DFT results

ordered Hf0.5Zr0.5Mo2N3 in #146, -0.8% biaxial strain in the (0001) plane by PBE => volume 11 Å³ per atom
RuCu2Al in #216 by PBE => volume 13 Å³ per atom
MgZn2O3 in #156, +0.75% biaxial strain in the (10-10) plane by PET-OMat-S (machine-learned potential) => volume 12 Å³ per atom
Ti5SiN8 in #82 by GFN1-xTB (tight binding) => volume 11 Å³ per atom
Zr6AlSiC4 in #187 by PBE => volume 16 Å³ per atom
zinc blende GaSb in #216 by LDA => volume 28 Å³ per atom
WMo2Si6 in #21 by TPSS => volume 13 Å³ per atom
hcp Cu in P63/mmc by LDA => volume 11 Å³ per atom [experiment: Cu (Fm-3m): volume = 11.81 Å³/atom (diffraction)]
zinc blende Si0.5Ge0.5, -1% uniaxial strain along [111] by optB86b-vdW => volume 21 Å³ per atom
YAlN2 in #123 by AM05 => volume 12 Å³ per atom
Ga4As in #215 by rev-vdW-DF2 => volume 22 Å³ per atom
Nb4Se3 in R-3m by PET-OMat-S (machine-learned potential) => volume 19 Å³ per atom
low-temperature monoclinic CsH2PO4 by PBE => volume 16 Å³ per atom [experiment: volume = 14.64 Å³/atom (diffraction)]
Ge3Si2C3 in Amm2 by PBE => volume 15 Å³ per atom
ScBN2 in #8 by PBE => volume 12 Å³ per atom
Mn2Fe2CoNi3 in #99, at 20 GPa by PBEsol => volume 10 Å³ per atom
WSe3 in #129 by SevenNet-l3i5 (machine-learned potential) => volume 37 Å³ per atom
WGeSi in #107, +0.75% biaxial strain in the (001) plane by SevenNet-l3i5 (machine-learned potential) => volume 15 Å³ per atom
Mg2ZnO3 in Pmmm, at 6 GPa by PBEsol => volume 9 Å³ per atom
Fe3Ni in #123 by PET-OMat-S (machine-learned potential) => volume 12 Å³ per atom
ordered Cd0.5Zn0.5TiO3 in #146, -1% biaxial strain in the (0001) plane by PBEsol => volume 11 Å³ per atom
YTe in #194 by PW91 => volume 30 Å³ per atom [experiment: YTe (Fm-3m): volume = 28.57 Å³/atom (diffraction)]
HfZr2N3 in C2/m, C2/m order with 44% unlike pairs by PBEsol => volume 12 Å³ per atom
GeSi2O6 in #21, +2% uniaxial strain along [001] by PET-MAD-S 1.6 (machine-learned potential) => volume 15 Å³ per atom